With HSE06+D3, we obtain for barite-type BaCrO4 a bulk elastic modulus of 56 GPa. In experiments on it, the bulk modulus is 53 GPa.
Calculations on B20 FeGe [P2_13] with PBEsol yield a longitudinal velocity of sound of 6.00 km s⁻¹, a v_T of 3.30 km s⁻¹ and a Debye temperature (Θ_D) of 476 K. Experimentally, it has a Debye temperature of 390 K (cubic B20, single crystal, calorimetric, low-temperature specific heat).
With revPBE, we obtain for stannite Cu2CoSnS4 a formation energy from the elements of -0.28 eV per atom.
With revPBE, we obtain for SnP2S6 [R3] (remark: it relaxed far from the starting structure) a formation energy from the elements of -0.24 eV per atom.
With r²SCAN, we obtain for åkermanite (Ca2MgSi2O7) an elastic tensor component C33 of 164 GPa, an elastic tensor component C44 of 28.6 GPa and an elastic tensor component C66 of 63.5 GPa. Experimentally, it has a C33 of 151 GPa (295 K, piezoelectric resonance), a C44 of 30 GPa (295 K, piezoelectric resonance) and a C66 of 54 GPa (295 K, piezoelectric resonance).
With HSEsol, we obtain for gamma-WO3 a volume of 13.5 Å³/atom. Measurements on it find a volume of 13.22 Å³/atom (diffraction).
With mTASK, we obtain for anti-ReO3 Cu3N (on the r2SCAN structure) a calculated energy gap of 0.27 eV. As measured, it has a band gap of 1.75 eV.
Calculations on orthorhombic YF3 [Pnma] with HSE06 yield a unit-cell parameter a of 6.271 Å, a lattice parameter b of 6.877 Å and a length of lattice vector c of 4.531 Å. In the lab, it shows a = 6.367, b = 6.858, c = 4.393 Å (orthorhombic beta-YF3 type, 293 K, Pnma setting, X-ray diffraction, on the paper's own axes).
With RPBE, we obtain for Nd3Ni13B2 [P6/mmm] (remark: in its own antiferromagnetic order; 4f moments left out) a net magnetic moment μ of 0.00 μB/atom. Measurements on Nd3Ni13B2 (phase not stated) find a saturation moment per atom of 0.381 μB (4.2 K, at 9 T).
Calculations on D023 ZrAl3 [I4/mmm] with revPBE+D3 yield a formation energy from the elements of -0.52 eV per atom. As measured, ZrAl3 (I4/mmm) has a formation enthalpy of -206 kJ/mol, or -0.535 eV per atom (at 298 K, by solution calorimetry).
With HSE06, we obtain for vacancy-ordered double perovskite Cs2TeBr6 a calculated energy gap of 2.86 eV. Experimentally, Cs2TeBr6 (Fm-3m) has an optical gap of 1.9 eV (powder, absorption edge).
With PBE, we obtain for LiMgVO4 [Cmcm] a unit-cell parameter a of 5.691 Å, a lattice parameter b of 8.663 Å and a length of lattice vector c of 6.285 Å. In the lab, LiMgVO4 (Cmcm) shows a = 5.628, b = 8.612, c = 6.238 Å (293 K, diffraction, on the paper's own axes).
Calculations on orthorhombic OsB2 [Pmmn] with B3LYP yield a unit-cell parameter a of 2.893 Å, a lattice parameter b of 4.707 Å and a length of lattice vector c of 4.106 Å. When it is measured, a = 4.686, b = 2.873, c = 4.078 Å (orthorhombic OsB2 type, 300 K, Pmmn setting, powder XRD, on the paper's own axes).
Calculations on Cs2KMnF6 [Fm-3m] with r²SCAN+D3 yield a shear modulus (isotropic average) of 19.5 GPa, an E (polycrystalline average) of 50.6 GPa and an aggregate Poisson's ratio of 0.295.
With r²SCAN, we obtain for Cs2MgGe3Se8 [P2_12_12_1] a unit-cell parameter a of 7.751 Å, a lattice parameter b of 13.201 Å and a length of lattice vector c of 17.919 Å. When it is measured, a = 7.663, b = 12.724, c = 17.772 Å (293 K, diffraction, on the paper's own axes).
With SCAN, we obtain for chalcopyrite CdSnAs2 a volume of 28.2 Å³/atom.
With RPBE, we obtain for LaB6 [Pm-3m] a shear modulus (isotropic average) of 124 GPa, an E (polycrystalline average) of 298 GPa, an aggregate Poisson's ratio of 0.203, an elastic tensor component C11 of 454 GPa, an elastic tensor component C12 of 23.4 GPa and an elastic tensor component C13 of 23.4 GPa. As measured, LaB6 (Pm-3m) has a Young's modulus of 478.56 GPa (293 K), a Poisson's ratio of 0.2, a C11 of 453 GPa and a C12 of 18.2 GPa (single crystal, 300 K, sound velocity).
Calculations on antifluorite Rb2S with revPBE+D3 yield a unit-cell parameter a of 7.759 Å. Measurements on it find a = 7.65 Å (antifluorite).
With r²SCANh, we obtain for siderite (FeCO3) [R-3c] a calculated direct gap E_g^dir of 2.69 eV.
With PBE0, we obtain for Pb7Bi4Se13 [C2/m] (on the r2SCAN+rVV10 structure) a calculated energy gap of 1.52 eV. In the lab, Pb7Bi4Se13 (C2/m) shows a band gap of 0.23 eV (diffuse reflectance).
With BEEF-vdW, we obtain for Th3P4-type La3S4 a bulk elastic modulus of 70 GPa. In experiments on La3S4 (I-43d), the bulk modulus is 71.3 GPa (experimental value quoted in Table 1).
With HSE06, we obtain for BaNd2ZnO5 [I4/mcm] (remark: 4f levels left out) a calculated energy gap of 4.54 eV.
Calculations on V6O13 [C2/m] with B3LYP yield a volume of 11.7 Å³/atom. As measured, V6O13 (C2/m) has a volume of 11.49 Å³/atom (diffraction).
With PBE, we obtain for ReCl3 [R-3m] (remark: it relaxed far from the starting structure) a formation energy from the elements of -0.73 eV per atom. Experimentally, it has a formation enthalpy of -264 kJ/mol (298 K).
With PBEsol, we obtain for beta-K2SO4-type Ba2SiO4 a volume of 15.6 Å³/atom. In the lab, it shows a volume of 15.84 Å³/atom (diffraction).
With vdW-DF2, we obtain for GaCl3 [C2/m] a calculated direct gap E_g^dir of 3.40 eV.
Calculations on Y5Pb3 [P63/mcm] with RPBE yield a volume of 30.5 Å³/atom.
With r²SCAN+D4, we obtain for pyrite-type RuO2 a unit-cell parameter a of 4.838 Å. In the lab, it shows a = 4.859 Å (time-of-flight neutron powder diffraction).
With HSE06, we obtain for Hf2SnC MAX phase a shear modulus (isotropic average) of 92.3 GPa, an E (polycrystalline average) of 229 GPa, an aggregate Poisson's ratio of 0.243, an elastic tensor component C11 of 262 GPa, an elastic tensor component C12 of 69.9 GPa and an elastic tensor component C13 of 105 GPa. When Hf2SnC (P63/mmc) is measured, the Young's modulus is 237 GPa.
Calculations on MnV2O4 [Fd-3m] with r²SCAN yield a formation energy from the elements of -2.50 eV per atom.
Calculations on marcasite-type RuSb2 (on the r2SCAN structure) with r²SCANh yield a calculated energy gap of 0.57 eV. Measurements on it find a band gap of 0.33 eV (electrical transport).
With r²SCAN, we obtain for Ba6Ge25 [P4132] a formation energy from the elements of -0.32 eV per atom.